Ni2Ga2Si in P-3m1; PBEsol+DMFT; long-time d-shell moment in the paramagnet (maximum over sites) 0.021 μ_B; largest instantaneous d-shell magnetic moment 0.964 μ_B; quasiparticle mass enhancement factor m*/m$_b$ 1.098
Ru1 Ta3 W2 in P4/mmm; HSE06; average volume per atom 16 Å3/atom
ordered InSbSe$_{0.5}$S$_{0.5}$Te$_2$ in P2/m; r²SCAN+D3(BJ); near-Fermi-level density of states (DOS, window half-width ≈ 0.2 eV) 0.319 states/eV per atom
dimanganese arsenide (Mn$_2$As) in P4/nmm; LDA; near-Fermi-level density of states (DOS, window half-width ≈ 0.2 eV) 0.965 states/eV per atom; spin polarisation in the vicinity of the Fermi level -34.42 %; largest single-site spin moment (m$_{max}$) 3.158 μ_B; vs measured: ordered moment = 3.5 μB (tetragonal, for Mn, 290 K, Mn II site)
HfSn2Se6 in R-3, at 2 GPa; HSE06+D3(BJ); lowest Γ-point phonon frequency excluding acoustic modes (imaginary reported as negative) 38.07 1/cm
Pb4SnSe5 in C2/m; r2SCAN; average volume per atom 29 Å3/atom
As1 B5 P3 Sb1 in R3m, under +5.4% shear between [1$\bar{1}$00] and [0001]; r2SCAN; average nearest-neighbor distance 1.994 Å; minimum first-shell coordination distance d$_{min}$ of P 1.920 Å; distance from phosphorus to the furthest atom in its first coordination sphere 2.064 Å
Mo3 Ta2 in I4/mmm, same cell size and shape as W$_2$Mo$_3$; HSE06; near-Fermi-level density of states (DOS, window half-width ≈ 0.2 eV) 0.407 states/eV per atom
Ge9Si in I-4; r2SCAN; conduction-band effective mass 0.13 m0
HfNbTi2C4 in Cmmm; optB88-vdW; average volume per atom 11 Å3/atom
H6 Ru1 Sr2 in Fm$\bar{3}$m, +3% equibiaxial strain in (001), other strain components zero; mBEEF; E(ε) − E(0) 7.754 meV/atom; ⟨σ$_∥$⟩ (tension positive) 3.442 GPa
Pb3 Se4 Sr1 in Cmmm; PET-OMat-S (machine-learned potential); lowest Γ-point phonon frequency excluding acoustic modes (imaginary reported as negative) 28.79 1/cm
ordered Ba$_{0.8}$Sr$_{0.2}$Te in R$\bar{3}$m, +1.2% uniaxial strain parallel to [0001]; SevenNet-0 (machine-learned potential); lowest Γ-point phonon frequency excluding acoustic modes (imaginary reported as negative) 27.09 1/cm
Ag2SiS3 in Cc; PBEsol; average volume per atom 20 Å3/atom
Cu1 Ge1 Sr2 in Amm2; PET-OMAD-S (machine-learned potential); G$_{Hill}$ 19.02 GPa; modulus of elasticity (Hill average) 48.62 GPa; Voigt-Reuss-Hill Poisson ratio ν$_{VRH}$ 0.278; polycrystalline longitudinal elastic wave velocity v$_l$ 3.639 km/s; isotropic aggregate V$_S$ 2.017 km/s; elastic Debye temperature θ$_D$ 221.2 K
Mo1 N1 Nb1 in P4/nmm; optB88-vdW; heat of formation -1.1 eV per atom
Ag2 Au1 Zn1 in I4/mmm; r2SCAN; theoretical density 12.00 g cm⁻³; average nearest-neighbor distance 2.806 Å; lattice parameter a 3.969 Å; lattice parameter c 8.401 Å; average distance from the Ag site to its 12 nearest neighbors 2.862 Å
Ge4 S1 Se2 Sn2 Te3 in Cm; MACE-MPA-0 (machine-learned potential); heat of formation -0.2 eV per atom
La1 Pd1 Sb1 in F$\bar{4}$3m; AM05; lowest Γ-point phonon frequency excluding acoustic modes (imaginary reported as negative) 114.7 1/cm
Th3P4 in R-3m; optB86b-vdW (remark: doubtful: it relaxed to a cell whose proportions differ from the given one's by over 8%); average volume per atom 25 Å3/atom; vs measured: Th3P4 (I-43d): volume = 22.85 Å³/atom (diffraction)
ordered Sn$_{0.25}$Ge$_{0.75}$Se$_{0.25}$Te$_{0.75}$ in Pm, (001) plane strained biaxially by -0.5%; r²SCAN+rVV10; lattice parameter a 4.711 Å; lattice constant b 4.090 Å; lattice parameter c 11.65 Å; theoretical density 5.906 g cm⁻³; average nearest-neighbor distance 2.698 Å; minimum first-shell coordination distance d$_{min}$ of Ge 2.517 Å
MgHg3Te4 in P-43m; MACE-MPA-0 (machine-learned potential); heat of formation -0.4 eV per atom
ordered Mg$_{0.25}$Zn$_{0.25}$Cd$_{0.5}$S$_{0.5}$Se$_{0.5}$ in Pm; PBEsol+U; E$_{mix}$ (ref. MgCd$_3$S$_2$Se$_2$ and MgZn$_3$S$_2$Se$_2$, both Pm) 13.44 meV/atom
Cu1 Sn1 Zr2 in P4/mmm, same cell size and shape as Ti$_2$CuSn; PBEsol; near-Fermi-level density of states (DOS, window half-width ≈ 0.2 eV) 0.845 states/eV per atom; isotropically averaged Drude plasma energy 5.215 eV; free-carrier plasma energy in the ab plane 5.712 eV; c-axis unscreened plasma energy 4.041 eV; product of resistivity and electron mean free path, averaged over directions 8.767 10⁻¹⁶ Ω m²; basal-plane ρλ 7.844 10⁻¹⁶ Ω m²